rock-salt YbS [Fm$\bar{3}$m, No. 225]; DFT-r2SCAN (remark: without LO-TO splitting); top zone-centre optical mode: 228 cm⁻¹; vs measured: zone-centre TO phonon = 203 cm⁻¹ (77 K, IR)
orthorhombic MgBaOS [Cmcm, No. 63]; DFT-r2SCAN (remark: without LO-TO splitting); top zone-centre optical mode: 671 cm⁻¹
trigonal AlInN$_2$ [P3m1, No. 156]; MACE-MPA-0 (machine-learned potential); atomic volume: 13.2 A^3/atom
orthorhombic SnSrO$_3$ [Pnma, No. 62]; MACE-MPA-0 (machine-learned potential); E$_f$: -2.38 eV atom⁻¹
orthorhombic LaSb$_2$ [Cmcm, No. 63], +1% biaxial strain in the (001) plane, other dimensions held; CHGNet 0.3.0 (machine-learned potential) (remark: doubtful: it relaxed to a cell whose proportions differ from the given one's by over 8%); E(ε) − E(0): 2.542 meV atom⁻¹; average in-plane stress (tensile positive): 1.275 GPa
InAl3O6 [R3], -2% biaxial strain in the (0001) plane; DFT-PBEsol; low-frequency dielectric constant: 10.9
R-Nb2O5 [C2/m], +0.5% uniaxial strain along [010]; DFT-PBEsol; calculated bandgap energy: 2.14 eV; vs measured: unstrained Nb2O5 (phase not stated): band gap = 3.4 eV (approximate)
HfPdSe4 [P2/m], +3% biaxial strain in the (100) plane, other dimensions held; rev-vdW-DF2; E(ε) − E(0): 14.25 meV atom⁻¹; average in-plane stress (tensile positive): 3.288 GPa
orthorhombic NbTi$_2$Hf$_3$N$_6$ [Amm2, No. 38], +3% uniaxial strain along [100]; PET-MAD-S 1.6 (machine-learned potential); E(ε) − E(0): 13.74 meV atom⁻¹; uniaxial stress (tension positive): 12.79 GPa
hcp Li [P6$_3$/mmc, No. 194]; PBE+D3; atomic volume: 18.9 A^3/atom; vs measured: volume = 21.34 Å³/atom (78 K, diffraction)
tetragonal Cu$_3$NbTi [I4mm, No. 107], +1% biaxial strain in the (001) plane; DFT-PBEsol; atomic volume: 13.7 A^3/atom
monoclinic TiSi$_2$O$_6$ [C2, No. 5], +1.6% uniaxial strain along [010]; GLLB-SC; calculated min. direct gap: 6.893 eV
InN [F-43m]; DFT-HSE06; calculated bandgap energy: 0.23 eV; vs measured: band gap = 0.61 eV (zincblende, direct)
C, nanosheet, +0.5% uniaxial strain in its plane, at right angles to a shortest lattice vector; DFT-PBE; thickness between the outermost atoms: 0.000 angstrom
monoclinic AlGaN$_2$ [Cm, No. 8]; PBE0@PBE; calculated min. direct gap: 4.567 eV
hexagonal NiW$_4$Hf$_9$ [P6$_3$/mmc, No. 194]; DFT-PBE; E$_f$: -0.16 eV atom⁻¹